DFT results

At the DFT (PBEsol) level, Sr₂MgBi₂ (space group Cmc2₁) shows a unit-cell parameter a of 4.863 angstrom, a lattice parameter b of 18.06 angstrom, a c-axis lattice parameter of 7.904 angstrom, a mass density of 5.911 g/cm³ and a mean nearest-neighbor separation of 3.097 angstrom.
At the r2SCAN meta-GGA level, WAu₃ (space group Pmmn) (under uniaxial strain of +0.75% in the [010] direction) shows a unit-cell parameter a of 4.650 angstrom, a lattice parameter b of 6.051 angstrom, a c-axis lattice parameter of 4.812 angstrom, a mass density of 19.00 g/cm³, a mean nearest-neighbor separation of 2.766 angstrom and a shortest W nearest-neighbour distance of 2.785 angstrom.
According to r2SCAN meta-GGA, Pb₃SSe₂ (space group P3̄m1) (-0.75% (0001) biaxial strain) has a unit-cell parameter a of 4.289 angstrom, a c-axis lattice parameter of 10.66 angstrom, a mass density of 7.936 g/cm³, a mean nearest-neighbor separation of 3.035 angstrom, a shortest S nearest-neighbour distance of 2.998 angstrom and a longest S bond length in the first coordination shell of 2.998 angstrom.
According to r2SCAN meta-GGA, Pd₅AuBi₄ (space group Immm) (6 GPa) has a unit-cell parameter a of 3.808 angstrom, a lattice parameter b of 8.691 angstrom, a c-axis lattice parameter of 12.24 angstrom, a mass density of 12.83 g/cm³, a mean nearest-neighbor separation of 2.772 angstrom and a shortest Pd nearest-neighbour distance of 2.715 angstrom.
At the DFT (PBEsol) level, Fe₃GaSn₂ (space group P6/mmm) (remark: not the ground state) shows a unit-cell parameter a of 5.062 angstrom, a c-axis lattice parameter of 4.396 angstrom, a mass density of 8.082 g/cm³ and a mean nearest-neighbor separation of 2.567 angstrom.
At the r2SCAN meta-GGA level, In2PAs (space group P3m1) shows a unit-cell parameter a of 4.238 angstrom, a c-axis lattice parameter of 13.93 angstrom, a mass density of 5.143 g/cm³ and a mean nearest-neighbor separation of 2.588 angstrom.
According to r2SCAN meta-GGA, MgCu₂TiTe₄ (space group Fmm2) has a unit-cell parameter a of 8.708 angstrom, a lattice parameter b of 8.712 angstrom, a c-axis lattice parameter of 12.12 angstrom, a mass density of 5.127 g/cm³ and a mean nearest-neighbor separation of 2.625 angstrom.
At the DFT (PBEsol) level, Co₄RuNi (space group P6̄m2) shows a unit-cell parameter a of 2.524 angstrom, a c-axis lattice parameter of 11.92 angstrom, a mass density of 9.981 g/cm³ and a mean nearest-neighbor separation of 2.436 angstrom.
According to DFT (PBEsol), Sc₂Ni₉Ga (space group P4/mmm) (-1.2% (001) biaxial strain) has a unit-cell parameter a of 3.591 angstrom, a c-axis lattice parameter of 10.87 angstrom, a mass density of 8.148 g/cm³, a mean nearest-neighbor separation of 2.505 angstrom, a shortest Ni nearest-neighbour distance of 2.470 angstrom and a longest Ni bond length in the first coordination shell of 2.602 angstrom.
At the r2SCAN meta-GGA level, Zr₁₀CrW (space group P1̄) (-1.6% (001) biaxial strain) shows a unit-cell parameter a of 5.696 angstrom, a lattice parameter b of 6.677 angstrom, a c-axis lattice parameter of 7.762 angstrom, a mass density of 7.492 g/cm³, a mean nearest-neighbor separation of 2.830 angstrom and a shortest Zr nearest-neighbour distance of 2.690 angstrom.
According to r2SCAN meta-GGA, Cs₃AuGe₄ (space group Pmmn) has a unit-cell parameter a of 7.254 angstrom, a lattice parameter b of 13.16 angstrom, a c-axis lattice parameter of 6.159 angstrom, a mass density of 5.006 g/cm³, a mean nearest-neighbor separation of 2.968 angstrom and a shortest Ge nearest-neighbour distance of 2.546 angstrom. Experiment gives Cs3AuGe4 (Pmmn) a = 7.179, b = 12.993, c = 6.122 Å (on the paper's own axes).
According to DFT (PBEsol), GaIn₅P₃Sb₃ (space group Pmm2) has a unit-cell parameter a of 4.325 angstrom, a lattice parameter b of 13.05 angstrom, a c-axis lattice parameter of 6.115 angstrom, a mass density of 5.303 g/cm³ and a mean nearest-neighbor separation of 2.580 angstrom.
At the DFT (PBEsol) level, CoPd3 (space group R-3m) (at 5 GPa) shows a unit-cell parameter a of 2.678 angstrom, a c-axis lattice parameter of 25.85 angstrom, a mass density of 11.74 g/cm³, a mean nearest-neighbor separation of 2.582 angstrom, a shortest Co nearest-neighbour distance of 2.550 angstrom and a longest Co bond length in the first coordination shell of 2.678 angstrom.
At the r2SCAN meta-GGA level, Ti₃NiS₆ (space group R3̄) (+0.8% (0001) biaxial strain) shows a unit-cell parameter a of 5.930 angstrom, a c-axis lattice parameter of 16.86 angstrom, a mass density of 3.829 g/cm³, a mean nearest-neighbor separation of 2.395 angstrom, a shortest S nearest-neighbour distance of 2.383 angstrom and a longest S bond length in the first coordination shell of 2.461 angstrom. Experiment gives unstrained Ti3NiS6 (R-3) a = 5.88, c = 16.98 Å (diffraction).
According to DFT (PBEsol), CrB2 (space group Cmmm) (spins parallel) has a unit-cell parameter a of 2.953 angstrom, a lattice parameter b of 5.114 angstrom, a c-axis lattice parameter of 2.945 angstrom, a mass density of 5.498 g/cm³ and a mean nearest-neighbor separation of 1.886 angstrom. Experiment gives CrB2 (P6/mmm) a density of 5.22 g/cm³ (pycnometry).
According to DFT (PBEsol), Pt₄Ni₅ (space group I4/mmm) (+0.8% (001) biaxial strain) has a unit-cell parameter a of 7.867 angstrom, a c-axis lattice parameter of 3.680 angstrom, a mass density of 15.66 g/cm³, a mean nearest-neighbor separation of 2.537 angstrom, a shortest Pt nearest-neighbour distance of 2.518 angstrom and a longest Pt bond length in the first coordination shell of 2.830 angstrom.
At the DFT (PBEsol) level, RbCeTe₂ (space group R3̄m) shows a unit-cell parameter a of 4.601 angstrom, a c-axis lattice parameter of 25.17 angstrom, a mass density of 5.192 g/cm³ and a mean nearest-neighbor separation of 3.283 angstrom. Experimentally, it has a = 4.656 Å (powder, synchrotron X-ray and neutron co-refinement).
At the DFT (PBEsol) level, CoGaB₂O₆ (space group R3̄) (spin-polarized, FM) shows a unit-cell parameter a of 4.600 angstrom, a c-axis lattice parameter of 14.17 angstrom, a mass density of 4.724 g/cm³ and a mean nearest-neighbor separation of 1.506 angstrom.
According to r2SCAN meta-GGA, In₇N₂PAs₄ (space group Imm2) (3 GPa) has a unit-cell parameter a of 4.049 angstrom, a lattice parameter b of 4.050 angstrom, a c-axis lattice parameter of 39.14 angstrom, a mass density of 6.016 g/cm³, a mean nearest-neighbor separation of 2.424 angstrom and a shortest As nearest-neighbour distance of 2.564 angstrom.
According to r2SCAN+rVV10, HfNbS₄ (space group P3̄m1) has a unit-cell parameter a of 3.510 angstrom, a c-axis lattice parameter of 23.54 angstrom, a mass density of 5.286 g/cm³, a mean nearest-neighbor separation of 2.509 angstrom, a shortest Hf nearest-neighbour distance of 2.515 angstrom and a longest Hf bond length in the first coordination shell of 2.516 angstrom.
According to r2SCAN meta-GGA, PtCu2Al3 (space group P-3m1) has a unit-cell parameter a of 4.237 angstrom, a c-axis lattice parameter of 5.177 angstrom, a mass density of 8.318 g/cm³ and a mean nearest-neighbor separation of 2.544 angstrom.
According to r2SCAN meta-GGA, tantalum monoarsenide (space group I4₁md) has a unit-cell parameter a of 3.444 angstrom, a c-axis lattice parameter of 11.73 angstrom, a mass density of 12.21 g/cm³ and a mean nearest-neighbor separation of 2.612 angstrom. Measurements on it find a = 3.435, c = 11.641 Å (body-centred tetragonal NbAs type, literature crystal structure determination).
According to r2SCAN meta-GGA, LaHfSbO₆ (space group P312) has a unit-cell parameter a of 5.383 angstrom, a c-axis lattice parameter of 5.148 angstrom, a mass density of 6.878 g/cm³ and a mean nearest-neighbor separation of 2.055 angstrom.
According to r2SCAN meta-GGA, LuCrO4 (space group I41/amd) (spins alternating (001) planes) has a unit-cell parameter a of 7.038 angstrom, a c-axis lattice parameter of 6.187 angstrom, a mass density of 6.306 g/cm³ and a mean nearest-neighbor separation of 1.797 angstrom. Measurements on LuCrO4 (I41/amd) find a = 7.019, c = 6.19 Å (diffraction).